Calculated properties

According to LDA, a sheet of Nb2SeTe3 (uniaxially strained by +1.6% along a shortest lattice vector) has a density of states within about 0.2 eV of the Fermi level of 0.896 states/eV per atom.
According to PW91, ZrMoCN (P-3m1) (+3% biaxial strain in the (0001) plane) has a density of states within about 0.2 eV of the Fermi level of 0.606 states/eV per atom.
At the PBE level, rock-salt SbY (lattice fixed to that of YBi) shows a density of states within about 0.2 eV of the Fermi level of 0.141 states/eV per atom.
According to PBE, SeTeZn2 (#166) has a density of states within about 0.2 eV of the Fermi level of 0.298 states/eV per atom and a mean Fermi velocity of 6.445 10⁵ m/s.
At the vdW-DF-C09 level, MoO5W (#38) shows a density of states within about 0.2 eV of the Fermi level of 0.290 states/eV per atom.
At the PBEsol level, AgAsClNi (#160) shows a density of states within about 0.2 eV of the Fermi level of 0.659 states/eV per atom and a mean Fermi velocity of 2.813 10⁵ m/s.
At the PBEsol level, bct In (at a pressure of 8 GPa) shows a density of states within about 0.2 eV of the Fermi level of 0.412 states/eV per atom, a mean Fermi velocity of 15.95 10⁵ m/s, a Drude plasma energy (mean over directions) of 11.31 eV, a Drude plasma energy (in the basal plane) of 11.10 eV, a Drude plasma energy (along c) of 11.73 eV and a resistivity times mean free path, ρλ (mean over directions) of 6.546 10⁻¹⁶ Ω m². Experiment gives In (I4/mmm) at ambient pressure a plasma energy of 10.9 eV (unrestricted Drude plus two-Lorentz fit).
According to PBEsol, Co3RuGeSi3 (R3) has a density of states within about 0.2 eV of the Fermi level of 0.598 states/eV per atom, a spin polarisation near the Fermi level of -47.24 % and a largest spin moment on one atom of 0.291 μB.